r2SCAN+rVV10 gives Pb_Ge (4-fold site) in BaIrGe3 (I4mm, no. 107) (1 in every 15 substituted) a ΔE_sub of 0.65 eV.

HISS predicts that the (010) surface plane of La2Se3 (P21/m, no. 11) (film thickness 10.6 Å) has an ionization potential of 6.39 eV.

GGA-PBEsol gives Ir substituting for Rh in SrRhPF (P4/nmm) (1 in 8) a mean density of states in a window of roughly ±0.4 eV centred on EF of 0.462 states/eV per atom.

MS-PBEl predicts that the (010) surface plane of Sc3Ga2N5 (Immm, no. 71) (film thickness 8.9 Å) (remark: doubtful: it includes the strain energy of another functional's geometry) has a surface energy γ of 0.88 J/m2.

r2SCAN meta-GGA predicts that In_Pd (4-fold site) in Sr2PtPd3Si4 (C222, no. 21) (1 in every 9 substituted) has a ΔE_sub of 1.43 eV.

r2SCAN meta-GGA gives the (001) surface plane of B27 FeB (film thickness 5.9 Å) a mean density of states in a window of roughly ±0.2 eV centred on EF of 0.398 states/eV per atom, a spin polarization ratio near the Fermi energy of -17.60 % and a highest spin magnetic moment among all atomic sites of 2.546 μ_B.

r2SCAN meta-GGA predicts that Cl_F in cubic perovskite KCuF3 (16.7% Cl-doped) has a mean density of states in a window of roughly ±0.4 eV centred on EF of 0.323 states/eV per atom.

GGA-PBEsol predicts that the (10-10) surface plane of Ti2Sn (P63/mmc, no. 194) (film thickness 16.3 Å) has a WF of 4.22 eV.

rVV10 predicts that V_Ga⁰ (site 2 of 3) in InGa3Te3S (P3m1, no. 156) (32-atom supercell, referenced to the pure elements) (remark: doubtful) has a ΔEf of 1.86 eV.

MACE-MPA-0 (machine-learned potential) predicts that Cu substituting for Pd (site 3 of 4) in Cr2MnPd9 (P4/mmm) (1 in 36) has a ΔE_sub of 0.08 eV.

GGA-PBEsol gives CuHg2GaTe2S2 (C2, no. 5) a formation enthalpy of -0.26 eV per atom.

Measurements on undoped CaSnO3 (R-3) find a band gap of 4.4 eV (powder, optical absorption). BEEF-vdW gives Gd_Ca in ilmenite-type CaSnO3 (25% Gd-doped) a calculated widest gap in the density of states around EF of 2.830 eV and a calculated energy separation between the highest filled and lowest empty states of 0.000 eV.